Calculated properties

Within WC, TiO2 (titanium dioxide) [#180] is found to have an average electron effective mass of 1.13 m0. In experiments on TiO2 (anatase, I41/amd), the electron mass is 1 m_e (smallest effective mass, slightly oxygen-deficient).
TiSTe [P3m1] was studied in rVV10, where its ρ_calc equals 4.832 g/cm^3, its average nearest-neighbor distance equals 2.594 angstrom, its a-axis length equals 3.613 angstrom, its c lattice constant equals 25.23 angstrom and its mean first-shell distance at the Ti site equals 2.561 angstrom.
CaBi2SnO6 [R-3] (+1.5% biaxial strain in the (0001) plane) was studied in PBE+D3(BJ), where its average electron effective mass equals 0.57 m0.
Within PBE+U, Ba4FeTaO8 [Cmmm] is found to have a net magnetization of 0.00 μ_B/atom.
Within PET-OMat-S (machine-learned potential), Na2Pd3Ni3Ge4 [#191] (+1% axial strain along [0001] at fixed cross-section) is found to have a ΔE vs. the undeformed cell of 1.032 meV atom⁻¹ and a uniaxial stress (tension positive) of 1.992 GPa.
TiNbAlC [P-6m2] (-0.5% biaxial strain in the (0001) plane) was studied in PW91, where its electronic density of states near the Fermi level (within about 0.2 eV) equals 0.343 states/eV per atom.
Within PBEsol, Al3GaSb2As2 [#35] (+2.4% equibiaxial strain in (001)) is found to have a longest center-to-vertex distance in the Sb coordination polyhedron of 2.651 angstrom and a perpendicular strain ε_⊥ along the (001) normal of -2.413 %.
BaPbTi2O6 [P4mm] was studied in PBEsol, where its ρ_calc equals 7.031 g/cm^3, its average nearest-neighbor distance equals 2.044 angstrom, its a-axis length equals 5.559 angstrom, its c lattice constant equals 4.099 angstrom and its average distance from the Ba site to its 12 nearest neighbors equals 2.824 angstrom.
HfZrSn2O8 [#6] was studied in PBEsol, where its calculated VBM–CBM gap equals 2.65 eV.
Ti2HfCN2 [I4/mmm] (-3% uniaxial strain along [001]) was studied in MACE-MPA-0 (machine-learned potential), where its ΔE vs. the undeformed cell equals 17.48 meV atom⁻¹ and its uniaxial stress (tension positive) equals -18.41 GPa.
W3MoS2Se6 [#156] was studied in PET-OMAD-S+D3(BJ) (machine-learned potential), where its average volume per atom equals 18.2 A^3/atom.
Within PBE+D3(BJ), Bi2Sb2Se3Te3 [#8] (-3% equibiaxial strain in (001)) is found to have an average volume per atom of 28.9 A^3/atom.
ordered NiGe0.125Si0.875 [#6] (+1.5% equibiaxial strain in (100)) was studied in PBEsol, where its electronic density of states near the Fermi level (within about 0.4 eV) equals 0.293 states/eV per atom, its ΔE vs. the undeformed cell equals 3.951 meV atom⁻¹ and its average in-plane stress (σ_xx + σ_yy)/2 (tensile > 0) equals 3.059 GPa.
Within PBEsol, Au2BiInO4 [#164] (remark: doubtful: the gap is so narrow that the bands may be inverted) is found to have an orientationally averaged effective hole mass (harmonic average) of 1.524 m0.
Within GFN1-xTB (tight binding), GeBi2Te4 [R-3m] is found to have an average volume per atom of 28.2 A^3/atom. Experiment gives it a volume of 29.61 Å³/atom (diffraction).
ordered SnS0.25Se1.75 [#5] was studied in HSE06@PBE, where its calculated VBM–CBM gap equals 2.17 eV.